Computed values

Cs3BP2 in C2/c by PBEsol → average volume per atom 35.3 Å3/atom; vs observed: volume = 36.78 Å³/atom (diffraction)
(010) Al5Co4Si surface in C2/m, 5.9-Å-thick slab by HSE06 → calculated E_gap 0.00 eV
AlGa7Te3Se5 in P3m1, selenium-site bromine (site 2 of 5), on 1 of 15 sublattice sites by r²SCAN+D3(BJ) → lattice constant a 3.890 Å, cell length c 32.81 Å, mean dopant-site bond length (CN = 3) 2.679 Å, relative variation of the volume per atom 0.440 %
SnHgAg2Se4 in Pmn21, silver-site indium, on 1 of 8 sublattice sites by TM (remark: doubtful: it includes the strain energy of another functional's geometry) → ΔE_sub -0.28 eV
InPd3 in Pmmn by HSE06 (remark: doubtful: it includes the strain energy of another functional's geometry) → formation energy -0.63 eV atom⁻¹; vs observed: InPd3 (I4/mmm): formation enthalpy = -212.6 kJ/mol, or -0.5509 eV/atom (powder, 320 K, liquid-tin solution calorimetry)
(11-20) ScKSe2 surface in R3m, 13.8-Å-thick slab by mBEEF → ionization potential (IP) 4.70 eV
Nb2Rh in I4/mcm, (101) surface, 6.0 Å film by HISS → calculated E_gap 0.00 eV
(11-20) Ga4Pd2RhBa surface in R-3m, 6.4-Å-thick slab by MACE-MPA-0 (machine-learned potential) → γ_surf 0.77 J/m2
CaBa in R-3m by r²SCAN+SOC → D(E) averaged from about 0.4 eV below to about 0.4 eV above E_F 1.399 states/eV per atom
AgCaGe2 in Pnma, calcium-site hafnium, on 1 of 8 sublattice sites by r²SCAN+SOC (remark: doubtful: it includes the strain energy of another functional's geometry) → ΔE_sub 1.90 eV
Cu2Au6Ag2Mn in C2/m by MACE-MPA-0 (machine-learned potential) → average volume per atom 16.8 Å3/atom
Al5Ni2Pt2Rh, thin film exposing the (110) face, approximately 8 Å thick, indexed in the ordered unit cell, with Ir on the outermost Pt sites by HSE06 → calculated E_gap 0.00 eV
Ga2LaSiGe in P3m1 by HSE06 → D(E) averaged from about 0.4 eV below to about 0.4 eV above E_F 0.275 states/eV per atom, enthalpy of mixing ΔH_mix from the P-3m1 end members LaGa2Ge2 and LaGa2Si2 -0.338 meV/atom
(100) Cr7V surface in I4/mmm, 4.0-Å-thick slab by HSE06 → calculated E_gap 0.00 eV
AgSeF5 in Cc by PBEsol → lattice constant a 8.281 Å, length of lattice vector b 6.611 Å, cell length c 8.602 Å
(100) AlGaAu2Ca surface in I-4m2, 8.3-Å-thick slab by r²SCAN+SOC → D(E) averaged from about 0.2 eV below to about 0.2 eV above E_F 0.549 states/eV per atom
IrCsS2 in P63/mmc, neutral sulfur vacancy, vs. pure elements, 32 atoms/cell by PBEsol → formation energy E_f 3.09 eV
Sn5Ge5Si2 in P3m1, C substituting for Ge (site 1 of 5), 1 in 15 by HSE06 → calculated HOMO-LUMO energy gap ΔE_HL 0.053 eV
NaAgN2O4 in Fdd2, (100) surface, 3.8 Å film by HSE06 → calculated E_gap 3.99 eV
Al3Ga3InSb7 in Imm2, neutral gallium interstitial, vs. pure elements, 28 atoms/cell by PBEsol → formation energy E_f 1.38 eV
Hf3S3Se2Te in R3 by LDA → calculated E_gap 0.33 eV
AlGa3As2Sb2 in P1, gallium-site germanium (site 2 of 3), on 1 of 12 sublattice sites by r2SCAN → calculated HOMO-LUMO energy gap ΔE_HL 0.000 eV
Ta2W2S7Se in Cm, sheet, 1 layer by LDA (remark: doubtful) → electron affinity 5.88 eV
TaIrCo in P63/mmc, (10-10) surface, 14.6 Å film by N12 → D(E) averaged from about 0.2 eV below to about 0.2 eV above E_F 0.779 states/eV per atom
Cd5MgTe6 in P-4m2 by r2SCAN → lattice constant a 4.633 Å, cell length c 19.57 Å
VNi2Zn in Cmmm by PET-OMat-S (machine-learned potential) → bulk modulus 168 GPa
(10-10) Sc2AsTe surface in R-3m, 11.3-Å-thick slab by r2SCAN → D(E) averaged from about 0.2 eV below to about 0.2 eV above E_F 0.522 states/eV per atom
AcLa7 in Fm-3m by MACE-MPA-0 (machine-learned potential) → formation energy 0.01 eV atom⁻¹
In2La6NF in Fm-3m by PBEsol → D(E) averaged from about 0.4 eV below to about 0.4 eV above E_F 0.717 states/eV per atom
Fe8Mn3Si5 in Pm-3m by optB86b-vdW → D(E) averaged from about 0.4 eV below to about 0.4 eV above E_F 0.678 states/eV per atom, spin polarization ratio near the Fermi energy 78.07 %, max. atomic spin moment m_s 2.518 μB
TiSc2B6 in P-31m, scandium-site hafnium, on 1 of 12 sublattice sites by optB86b-vdW (remark: doubtful: it includes the strain energy of another functional's geometry) → ΔE_sub -0.57 eV
(100) AuZr2C surface in Cmcm, 4.9-Å-thick slab by AM05 → D(E) averaged from about 0.2 eV below to about 0.2 eV above E_F 0.708 states/eV per atom